| Formula | Symmetry | Case | Method | Cell volume per atom [A^3/atom] | experiment |
|---|---|---|---|---|---|
| Sn2Pd2Ba | C2/m | uniaxial [100] strain of +1.6% | DFT-PBEsol | 24.6 | - |
| γ′-AlPt3 | - | -1.6% (110) biaxial strain | DFT (LDA) | 14.0 | - |
| ZnLiCsO2 | P3m1 | - | PBEsol+D3 | 14.2 | - |
| Au2HPS4 | P1 | +3% (001) biaxial strain | r2SCAN+D3(BJ) | 22.0 | - |
| CuLa2LiO2S2 | P-4m2 | - | r2SCAN+D4 | 16.9 | - |
| InGaAs2 | P3m1 | - | DFT (LDA) | 25.2 | - |
| germanium ditelluride | Fdd2 | -1.5% (001) biaxial strain | DFT-PBEsol | 34.6 | - |
| RhIrTi2 | Fm-3m | - | DFT-PBEsol | 14.6 | - |
| magnesium metasilicate post-perovskite | - | - | SCAN+rVV10 | 8.0 | MgSiO3 (Pbca): volume 10.41 Å³/atom (diffraction) |
| RbHg4P2Bi | R-3m | - | DFT-r2SCAN | 28.9 | - |
| InCd2AuS4 | I-42m | - | rev-vdW-DF2 | 25.3 | - |
| RhZnF6 | R-3 | - | DFT-PBEsol | 12.3 | - |
| CuPt7 | Fm-3m | - | GFN1-xTB (tight binding) | 16.8 | volume 14.77 Å³/atom (diffraction) |
| BeNa2GeSe3S | P1 | -1.5% (001) biaxial strain | DFT-r2SCAN | 22.8 | - |
| AuV4 | I4/m | - | DFT (LDA) | 13.3 | - |
| SnIn5Ni6 | R32 | - | r2SCAN+rVV10 | 17.0 | - |